First-principles data

r2SCAN+rVV10 run on Mg₃Hg₁₂TiS₁₆ (I4̄3m, cubic) finished: V/N = 24.8 Å³ per atom
r2SCAN run on Mn3CoRu2As3 (Amm2) finished: V/N = 14.2 Å³ per atom
r2SCAN+rVV10 run on Er₃O₂F₅ (Pnma, orthorhombic) finished: V/N = 12.2 Å³ per atom
r2SCAN run on MnCoGa (I4mm) finished: V/N = 12.8 Å³ per atom
r2SCAN run on NbNi4Rh (Cm) finished: V/N = 12.2 Å³ per atom
r2SCAN run on BiRuO4 (P21/c) finished: V/N = 12.6 Å³ per atom
r2SCAN run on La₃Pd₂Cu₃ (Cmcm, orthorhombic) finished: V/N = 22.6 Å³ per atom
HSE06 run on Mg₄ZrN₄ (P1̄, triclinic) finished: V/N = 12.7 Å³ per atom
r2SCAN+rVV10 run on Sc₅Hf₃N₈ (R3̄m, rhombohedral) finished: V/N = 11.4 Å³ per atom
r2SCAN+rVV10 run on Sc₃ZrO (P4/mmm, tetragonal) finished: V/N = 18.7 Å³ per atom
r2SCAN+U run on clinopyroxene CaMnGe₂O₆ finished: V/N = 12.4 Å³ per atom
r2SCAN run on SmTiO₃Cl (C2/m, monoclinic) finished: V/N = 15.5 Å³ per atom [expt.: volume 15.44 Å³/atom (diffraction)]